crystal & space group & system & method & remark & result & experiment \\
\hline
TaIrCo2 & P4/mmm & - & DFT-PBEsol & - & lowest optical phonon at the zone centre (negative if imaginary) 127.6 cm⁻¹ & - \\
ordered Ge0.25Si0.75 & Pmm2 & under an applied pressure of 3 GPa & Tersoff (force field) & - & volume 20.0 Å³/atom & - \\
ordered WNbSe3.5Te0.5 & Pm & (001)-plane biaxial strain: +3%, cell clamped out of plane & r²SCAN+D3(BJ) & - & mean distance to the nearest neighbour 2.578 Å; shortest distance from W to its first shell of neighbours 2.534 Å; longest distance from W to its first shell of neighbours 2.750 Å & - \\
cubic perovskite calcium ruthenium trioxide & - & - & DFT-PBEsol & not the ground state & density of states within about 0.2 eV of the Fermi level 0.611 states/eV per atom; spin polarisation near the Fermi level 13.03 % & - \\
GeSi2O6 & C222 & uniaxially strained by -1% along [100] & DFT-PBEsol & - & electron effective mass 0.54 m_e & - \\
hafnium(IV) silicate (HfSiO4) & Cmmm & - & DFT-r2SCAN & - & hole mass (harmonic mean over directions) 1.672 m_e & - \\
YAl3Te4 & I422 & - & DFT-r2SCAN & - & density of states within about 0.2 eV of the Fermi level 0.567 states/eV per atom & - \\
Sn2GeSiO8 & Cmmm & +1.5% biaxial strain in the (001) plane & DFT-PBE & - & calculated smallest direct gap 0.939 eV & - \\
ordered In0.5Ga0.5N & P3m1 & - & GFN1-xTB (tight binding) & without LO-TO splitting & highest zone-center phonon 490 cm-1 & - \\
Mg2ZrSnO6 & P4/mmm & - & MACE-MPA-0 (machine-learned potential) & - & volume 13.6 Å³/atom & - \\
NbHfO4 & Cmmm & - & PET-OMat-S (machine-learned potential) & - & volume 12.6 Å³/atom & - \\
TiCr3Al2C2 & P3m1 & - & DFT-PBEsol & - & density of states within about 0.2 eV of the Fermi level 0.602 states/eV per atom & - \\
stishovite (silicon(IV) oxide) & - & - & SevenNet-l3i5 (machine-learned potential) & - & volume 8.0 Å³/atom & volume 7.77 Å³/atom (300 K, diffraction) \\
Be12Ta & I4/mmm & - & DFT-PBEsol & doubtful: the k-mesh, or the interpolation on it, may be too coarse & lattice constant a 7.308 Å; lattice constant c 4.199 Å & a = 7.322, c = 4.247 Å (ThMn12 type, X-ray diffraction) \\
ordered In1.5Ga0.5O3 & R3 & (0001)-plane biaxial strain: -2.4% & DFT-PBEsol & doubtful & hole mass (harmonic mean over directions) 2.359 m_e & - \\
ReSTe & P-6m2 & under an applied pressure of 6 GPa & PBE+D3(BJ) & - & magnetic moment 0.08 μB/atom & - \\
Ba2TiRuO6 & P4/mmm & (001)-plane biaxial strain: -3%, cell clamped out of plane & DFT-r2SCAN & - & density of states within about 0.2 eV of the Fermi level 0.162 states/eV per atom; spin polarisation near the Fermi level -16.41 %; largest spin moment on one atom 1.279 μB & - \\
Mn4Te3Se & Pm-3m & - & SevenNet-l3i5 (machine-learned potential) & not the ground state & lowest optical phonon at the zone centre (negative if imaginary) 47.40 cm⁻¹ & - \\
Li2TaNbO6 & R3 & - & DFT-r2SCAN & - & calculated band gap 3.96 eV & - \\
FeCuIr4Se8 & F-43m & - & DFT (LDA) & not the ground state & density of states within about 0.4 eV of the Fermi level 0.531 states/eV per atom; spin polarisation near the Fermi level -17.24 %; largest spin moment on one atom 2.892 μB & - \\
GeSiO4 & Cmmm & -3% biaxial strain in the (001) plane & rigid-ion Morse (force field) & - & volume 8.5 Å³/atom & - \\
ordered Ga0.5Al0.5As & Pmn2_1 & - & PET-MAD-S 1.6 (machine-learned potential) & - & shear modulus (Hill average) 39.95 GPa; Young's modulus (Hill average) 100.0 GPa; Poisson's ratio (Hill average) 0.252; Vickers hardness (empirical estimate) 6.032 GPa; longitudinal speed of sound in a polycrystal 5.192 km/s; transverse speed of sound in a polycrystal 2.989 km/s & - \\
alpha-PbO2-type magnesium dihydride & - & (001)-plane biaxial strain: +1% & DFT-PBEsol & - & hole mass (harmonic mean over directions) 1.001 m_e & - \\
InGa2AlO6 & R3 & - & DFT-PBE & - & elastic constant C33 297.6 GPa; elastic constant C44 70.40 GPa; Poisson's ratio (Hill average) 0.307; longitudinal speed of sound in a polycrystal 7.069 km/s; transverse speed of sound in a polycrystal 3.728 km/s; elastic Debye temperature 566.5 K & - \\